Computed values

r²SCAN predicts that the (20-21) facet of hexagonal BeRu3 [P63/mmc] has a surface energy σ of 2.46 J m⁻².

r²SCAN gives TiNbO3(PO4) [Pc] a K_0 of 132 GPa.

r2SCAN with the RPA's correction gives a neutral sulfur monovacancy (VS) in tetragonal GeS2 [I-42d] a sulfur vacancy energy E_vac with the random-phase approximation (RPA) correction of 1.89 eV.

GGA-PBEsol gives the (0001) facet of trigonal SnZnP2 [P-3m1] an electron work function of 5.75 eV.

r2SCANh predicts that Ca7Ta16TeO48 [Cm] has an E_form of -3.12 eV/atom.

HSE06 predicts that tetragonal Ba3SiO5 [I4/mcm] has a calculated E_g^dir of 5.00 eV.

r2SCAN+U gives Mg9Ni6Ga4O21 [P-1] a modulus of rigidity of 110 GPa and an E-modulus of 272 GPa.

HSE06 gives orthorhombic Al2ZnCuLiSe2S3 [C2221] a total magnetic moment per atom of 0.00 μB/atom.

r2SCAN+D4 gives trigonal RhBiTe [P3m1] a D_calc of 9.92 g/cm^3 and an electronic DOS g(E_F) of 0.696 per eV per atom. In experiments on RhBiTe (pyrite type), the density is 10.61 g/cm³ (298 K, X-ray density).

a search for hops corrected in HSE06 (with a learned potential, which alone relaxed some or all structures) predicts that t-FeLiO2 [Pna21] has a HSE06 hybrid-functional diffusion barrier of lithium vacancies along the easiest route of 0.70 eV.

r²SCAN gives Co4NiPt [C2] a maximum local moment m_max of 2.01 μB, a saturation magnetization of 1.41 T, a spin polarization ratio at the Fermi energy (absolute value) of 63 % and a magnetic energy difference ΔE = E_other − E_FM (lowest-energy other order) of 34 meV per magnetic atom.

r2SCAN+rVV10 predicts that tetragonal MgF2 [I41/amd] has an E_form of -3.82 eV/atom. Experiment gives MgF2 (P42/mnm) a formation enthalpy of -1124 kJ/mol (298 K, experimental value from the JANAF tables).